With r2SCAN+rVV10, we obtain for tetragonal BaTe3 in P-42_1m a bulk modulus K of 29 GPa.

With r²SCAN, we obtain for CeMn4Al8 in I4/mmm a highest magnetic moment on any atom of 2.89 μ_B, a magnetic polarization J of 0.00 T and a spin polarization ratio at the Fermi energy (absolute value) of 0.00 %.

With r²SCAN, we obtain for tetragonal Sr4Mo3O10 in I4/mmm a highest magnetic moment on any atom of 0.81 μ_B, a magnetic polarization J of 0.00 T and a spin polarization ratio at the Fermi energy (absolute value) of 0.00 %.

Calculations on orthorhombic Y5Ge2Sb2 in Cmce with r²SCAN yield an E_form of -1.15 eV per atom.

With r²SCAN, we obtain for a (010) slab of orthorhombic Pd2B in Pnnm a surface energy per unit area of 1.71 J m-2.

With the study of a defect in HSE06 (with r2SCAN's lattice and size correction), we obtain for the La self-interstitial (La_{i}) in tetragonal LaVO4 a HSE06 donor charge transition level below the conduction band minimum of 1.33 eV and a HSE06 energy separation between the deepest defect level and the nearest band edge of 1.94 eV.

Measurements on Sr3MgSi2O8 (P21/c) find a volume of 12.78 Å³/atom (diffraction). With r2SCAN+rVV10, we obtain for monoclinic Sr3MgSi2O8 in C2/c a volume per atom of 12.6 A^3/atom.

Calculations on monoclinic CuHg8Zn7O16 in C2/m with r2SCANh yield a density of 9.44 g cm⁻³ and an E_hull (compound itself excluded from the hull) of 73 meV/atom.

Calculations on cubic Ni27ZnSi26 in Pm-3m with r²SCAN yield a bulk modulus K of 200 GPa.

With r²SCAN, we obtain for a (11-2) slab of monoclinic MnIr2 in Cm a surface energy per unit area of 2.46 J m-2.

Calculations on rhombohedral LiMo6S8 in R-3 with r²SCAN yield an E_form of -0.88 eV per atom.

With derived from a search for surface states (r2SCAN), we obtain for rhombohedral CaHfN2 in R-3m a surface band gap as a percentage of the bulk gap at the semi-local level of 94 %.

With r²SCAN, we obtain for cubic Laves phase HfCr2 (spin polarization neglected) an E_form of 0.10 eV per atom.

Calculations on hexagonal Th2AuGa3 in P-6m2 with r²SCAN yield an elongation of the Wulff polyhedron of 1, a Wulff shape flatness of 1.093, an area-weighted mean surface energy from the Wulff construction of 1.19 J m-2, a formation energy ΔEf for a 5 nm crystallite of -0.482 eV per atom and a Wulff shape sphericity Ψ of 0.93.

With r²SCAN, we obtain for a (10-1) slab of triclinic Hf14ZrMoO32 in P1 a surface energy per unit area of 1.59 J m-2.

Calculations on an Al interstitial defect (Al_{i}) in pyrochlore Sc2Si2O7 in Fd-3m with r2SCAN, against HSE06's band edges yield a distance of the deepest charge transition level from the closer band edge of 1.69 eV.